Simulation summary

SevenNet-l3i5 (machine-learned potential) gives hcp Li (P63/mmc) (ε_biax = +3.6% in the (11-20) plane, all other strains zero) a strain energy E_s of 4.369 meV atom⁻¹ and a mean in-plane normal stress in the tension-positive convention of 0.982 GPa. PBE+D3(BJ) predicts that VMoS2Se2 (P3m1) (+1.5% biaxial strain in the (0001) plane) has a spin polarization around the Fermi energy of -48.66 %, a maximum local spin moment of 0.728 Bohr magnetons, a strain energy E_s of 5.388 meV atom⁻¹ and a mean in-plane normal stress in the tension-positive convention of 3.247 GPa. DFT-PBE predicts that TiSiC2 (P63mc) (-3% biaxial strain in the (0001) plane) has a volume of 11.4 A^3/atom. DFT (r2SCAN) predicts that Hf2CaBaO6 (Pm) has a theoretical VBM–CBM gap of 4.08 eV. MACE-MPA-0 (machine-learned potential) gives Ni5PtFe2 (Cmmm) a min. optical phonon freq. at Γ (imag. as negative) of 117.6 cm-1. DFT-PBEsol gives SnZrPb2O6 (Cm) (ε_biax = +2.4% in the (001) plane) a conduction-band effective mass of 0.36 m0. DFT-PBE gives Bi2ScAlO6 (P4/mmm) a conduction-band effective mass of 0.17 m0. DFT-PBE predicts that Ca4AsBiO (I4mm) has an enthalpy of formation of -1.61 eV atom⁻¹. DFT-PBEsol gives TiGeSi2N4O2 (P1) (ε_[010] = +2%, uniaxial) a distance from Ti to its farthest first-shell neighbor of 1.915 angstrom and a mean strain normal to the load axis of -0.621 %. r2SCAN+rVV10 predicts that 2H-WTe2 (P63/mmc) has a volume of 25.7 A^3/atom. As measured, TiO2 (I41/amd) has a formation enthalpy of -939.7 kJ/mol, or -3.246 eV/atom (anatase, 298 K). DFT-PBEsol gives anatase TiO2 (I41/amd) (remark: doubtful: it includes the strain energy of another functional's geometry) an enthalpy of formation of -3.15 eV atom⁻¹. PBEsol+U predicts that NbScO4 (P21) (lattice parameters set to AlNbO4 values) has a direction-averaged hole mass m_h (harmonic mean) of 1.588 m0. DFT-PBE gives Ga2Co15Sm2 (R-3m) a volume of 13.2 A^3/atom. GLLB-SC gives AuI (P42/ncm) a theoretical VBM–CBM gap of 2.18 eV. DFT (LDA) predicts that CoFeB (Ima2) (ε_biax = +1.5% in the (001) plane) has a total magnetic moment per atom of 0.92 μ_B/atom. Experimentally, GeTe (Fm-3m) has a volume of 26.81 Å³/atom (diffraction). DFT-PBEsol predicts that cubic GeTe (Fm-3m) has a volume of 25.7 A^3/atom.